Calculated properties

formula; symmetry; case; method; remark; result; measured
Nb2O8RuV; Immm; +2% (001) biaxial strain, out-of-plane dimension fixed; PBEsol; doubtful; total magnetic moment per atom 0.05 Bohr magnetons per atom; -
Pb3Sr; Pm-3m; (111)-plane biaxial strain: +3%; r2SCAN; -; computed bandgap 0.00 eV; unstrained Pb3Sr (Pm-3m): band gap = 0 eV (a metal, no gap)
rock-salt BaS; Fm-3m; -; PET-MAD-S 1.6+D3(BJ) (machine-learned potential); -; atomic volume 32.6 Å³/atom; volume = 32.58 Å³/atom (diffraction)
ordered Ga0.75Al0.25Sb; P-4m2; -; PBEsol; -; atomic volume 28.7 Å³/atom; -
Ca2F6Sr; I4/mmm; (001)-plane biaxial strain: -1%; PBE; -; "min. optical phonon freq. at Γ (imag. as negative) 97.92 1/cm; ε∞ (isotropic average) 2.263; mean long-wavelength refractive index 1.504; extraordinary minus ordinary refractive index 0.008"; -
Ge2Ni3PdSi2; Pm; (100)-plane biaxial strain: +2.4%; LDA; doubtful; strain energy 11.43 meV per atom; -
AuI; Cmcm; -; r2SCAN; doubtful; average Fermi velocity 4.334 10⁵ m/s; -
AuNi7; P4/mmm; -; SevenNet-l3i5 (machine-learned potential); -; bulk modulus 200 GPa; -